First-principles data

According to r2SCAN, of the electrons alone, at long wavelengths, ThNF [R-3m] has an optical birefringence of 0.268 and an optical refractive index of 2.220.

At the HSE06, of the electrons alone, at long wavelengths level, otavite (CdCO3) [R-3c] shows an optical birefringence of 0.198 and an optical refractive index of 1.723. Experiment gives CdCO3 (R-3c) a refractive index of 1.605 (at 589 nm, along c, tabulated mineral optical data).

According to r2SCAN, of the electrons alone, RbTlSb<sub>2</sub>Te<sub>4</sub> [C2] has an optical birefringence of 1.166 and an optical refractive index of 3.272.

At the r2SCAN, of the electrons alone, at long wavelengths level, PdSi3P4 [I-42m] shows an optical birefringence of 0.189 and an optical refractive index of 4.045.

At the r2SCAN, of the electrons alone level, 3R-ZrCl<sub>2</sub> [R3m] shows an optical birefringence of 1.463 and an optical refractive index of 2.946.

According to r2SCAN, of the electrons alone, at long wavelengths, Tl<sub>2</sub>HfCl<sub>6</sub> [Fm-3m] has an optical birefringence of 0.000 and an optical refractive index of 1.940.

According to r2SCAN, of the electrons alone, at long wavelengths, TlAlTe<sub>2</sub> [I4/mcm] has an optical birefringence of 0.040 and an optical refractive index of 3.130.

According to HSE06, of the electrons alone, at long wavelengths, RaPbF<sub>4</sub> [Cm] has an optical birefringence of 0.010 and an optical refractive index of 1.601.

According to r2SCAN, of the electrons alone, at long wavelengths, RbLiBeF<sub>4</sub> [P6<sub>3</sub>] has an optical birefringence of 0.005 and an optical refractive index of 1.362.

At the r2SCAN, of the electrons alone level, ThTi<sub>2</sub>O<sub>6</sub> [C2/m] shows an optical birefringence of 0.104 and an optical refractive index of 2.249.

According to r2SCAN, of the electrons alone, at long wavelengths, ZrCl<sub>3</sub> [C2/m] has an optical birefringence of 0.574 and an optical refractive index of 2.093.

According to HSE06, of the electrons alone, at long wavelengths, zircon-type ScPO4 [I41/amd] has an optical birefringence of 0.121 and an optical refractive index of 1.824.

According to r2SCAN, of the electrons alone, NbSe2I2 [C2/m] has an optical birefringence of 0.559 and an optical refractive index of 2.611.

At the r2SCAN, of the electrons alone, at long wavelengths level, YBiO<sub>2</sub>Cl<sub>2</sub> [P4/nmm] shows an optical birefringence of 0.197 and an optical refractive index of 2.207.

At the r2SCAN, of the electrons alone, at long wavelengths level, Hg3HfTe2F6 [P-3m1] shows an optical birefringence of 0.328 and an optical refractive index of 2.247.

At the HSE06, of the electrons alone, at long wavelengths level, rhombohedral BiAlO<sub>3</sub> [R3c] shows an optical birefringence of 0.050 and an optical refractive index of 2.260.